Simulation summary

Task: estimate the r²SCAN result for SrMgCu2As2 (P-3m1) (remark: without LO-TO splitting).
Answer: ω_max(Γ) 259 cm⁻¹

Q: What does HSE06 give for MgS₆Sr₅ (C2/m, no. 12) (remark: without LO-TO splitting)?
A: The ω_max(Γ) is 265 cm⁻¹.

Task: estimate the r²SCAN result for Ge₄Si₃Sn (Pm, no. 6) (remark: without LO-TO splitting).
Answer: ω_max(Γ) 460 cm⁻¹

Q: What does PBEsol give for Ba2ZnO3 (C2/c) (remark: without LO-TO splitting)?
A: The ω_max(Γ) is 595 cm⁻¹.

Task: estimate the SevenNet-0 (machine-learned potential) result for SSeTe₂Zn₄ (Cm, no. 8) (remark: without LO-TO splitting).
Answer: ω_max(Γ) 241 cm⁻¹

Task: estimate the PBEsol result for HgSe₂Zn (P3m1, no. 156) (lattice parameters set to CdHgSe₂ values) (remark: without LO-TO splitting).
Answer: ω_max(Γ) 189 cm⁻¹

Q: What does r²SCAN give for BiPtTe (Pmn2₁, no. 31) (under uniaxial strain of +2.4% in the [001] direction) (remark: without LO-TO splitting)?
A: The ω_max(Γ) is 152 cm⁻¹.

Task: estimate the r²SCAN result for LaCu2Zn2 (I4/mmm) (+3% biaxial strain in the (110) plane) (remark: without LO-TO splitting).
Answer: ω_max(Γ) 179 cm⁻¹

Q: What does PBEsol give for FeV₄W₃ (Im3̄m, no. 229) (remark: without LO-TO splitting)?
A: The ω_max(Γ) is 326 cm⁻¹.

Q: What does PET-OMAD-S (machine-learned potential) give for Ta5Ge (Cmmm) (on the lattice of Ta5Sn) (remark: without LO-TO splitting)?
A: The ω_max(Γ) is 182 cm⁻¹.

When BeO (bromellite, P63mc) is measured, the highest zone-centre phonon is 1097 cm⁻¹ (Raman).
Q: What does r²SCAN give for BeO (beryllium oxide) (I4/m, no. 87) (remark: without LO-TO splitting)?
A: The ω_max(Γ) is 1058 cm⁻¹.

Task: estimate the PET-OMat-S (machine-learned potential) result for CuNiScZn (F4̄3m, no. 216) (remark: without LO-TO splitting).
Answer: ω_max(Γ) 256 cm⁻¹

Q: What does PET-MAD-S 1.6 (machine-learned potential) give for Al₂At₃ (I4₁/amd, no. 141) (lattice parameters set to Tl₂At₃ values) (remark: without LO-TO splitting)?
A: The ω_max(Γ) is 134 cm⁻¹.

Q: What does BLYP give for ScO₂ (scandium dioxide) (C2/m, no. 12) (under uniaxial strain of -1.5% in the [100] direction) (remark: without LO-TO splitting)?
A: The ω_max(Γ) is 848 cm⁻¹.

Task: estimate the r²SCAN result for GaSiTi (Cmcm, no. 63) (under 6 GPa pressure) (remark: without LO-TO splitting).
Answer: ω_max(Γ) 425 cm⁻¹

Q: What does r2SCAN+rVV10 give for Se₂SnTe₂Zr (P3m1, no. 156) (remark: without LO-TO splitting)?
A: The ω_max(Γ) is 232 cm⁻¹.

Task: estimate the PBEsol result for AgHf2Ti (P4/mmm) (remark: without LO-TO splitting).
Answer: ω_max(Γ) 239 cm⁻¹

Task: estimate the SevenNet-l3i5 (machine-learned potential) result for CoInZnZr (F4̄3m, no. 216) (remark: without LO-TO splitting).
Answer: ω_max(Γ) 170 cm⁻¹

Experimentally, unstrained SrTiO3 (cubic perovskite, Pm-3m) has a highest zone-centre phonon of 546 cm⁻¹ (earlier experimental reports).
Q: What does PBEsol give for tetragonal strontium titanate (I4/mcm, no. 140) (under uniaxial strain of +1% in the [100] direction) (remark: without LO-TO splitting)?
A: The ω_max(Γ) is 817 cm⁻¹.

Q: What does r²SCAN give for Cl₆LiRb₂Tl (Fm3̄m, no. 225) (remark: without LO-TO splitting)?
A: The ω_max(Γ) is 281 cm⁻¹.

Task: estimate the LDA result for GeSiSn₂ (P6̄m2, no. 187) (remark: without LO-TO splitting).
Answer: ω_max(Γ) 439 cm⁻¹

As measured, unstrained AlSb (F-43m) has a highest zone-centre phonon of 319 cm⁻¹ (infrared reststrahlen reflectivity).
Q: What does PBEsol give for AlSb (aluminum antimonide) (P4₂/mnm, no. 136) (under uniaxial strain of -1% in the [110] direction) (remark: without LO-TO splitting)?
A: The ω_max(Γ) is 330 cm⁻¹.

Q: What does r²SCAN give for C₃Ca₃Se (P6̄m2, no. 187) (remark: without LO-TO splitting)?
A: The ω_max(Γ) is 1734 cm⁻¹.

When MgO (rocksalt, Fm-3m) is measured, the highest zone-centre phonon is 401 cm⁻¹ (powder, IR absorption).
Q: What does r²SCAN give for MgO (magnesium oxide) (P6₃/m, no. 176) (remark: without LO-TO splitting)?
A: The ω_max(Γ) is 685 cm⁻¹.